Experimentally, TiTe2 (P-3m1) has a volume of 26.76 Å³/atom (diffraction). Within PBEsol+D3(BJ)-ATM, 1T-TiTe2 (P-3m1) is found to have an average volume per atom of 24 Å^3/atom.

Within rSCAN, substitutional Ta on the Nb site (site 1 of 2) in NbTiSiGe (Pmmm, No. 47) (x_Ta = 25%) is found to have a density of states within about 0.4 eV of the Fermi energy of 0.455 states/eV per atom.

Na₂TiWO₆ (R3, No. 146) was studied in PBEsol, where its heat of formation equals -2.5 eV atom⁻¹.

the (100) ordered CoGe₀.₅Si₀.₅ surface (P2₁, No. 4) (d_slab = 13.6 Å) was studied in PBEsol, where its WF equals 4.6 eV.

A (101̄0) slab of ZnO (t ≈ 14 Å, outermost Zn atoms replaced with Mg) was studied in PBE, where its mean nearest-neighbor separation equals 1.956 Å, its height difference Δz between the highest and lowest atoms equals 12.26 Å and its distance from a substituted site to the nearest host atom in the film equals 1.893 Å.

A (010) slab of hydrophilite (CaCl₂) (d_slab = 9.7 Å) was studied in r2SCAN, where its ionization potential (IP) equals 8.1 eV.

Substitutional P on the C site (site 2 of 2) in Zr₂CN (P3̄m1, No. 164) (1 in every 9 substituted) was studied in MACE-MPA-0 (machine-learned potential), where its energy of substitution equals 0.2 eV.

ordered GaTe₀.₅S₀.₅ (P6̄m2, No. 187) was studied in PBEsol+D3(BJ), where its calculated bandgap energy equals 0.0 eV.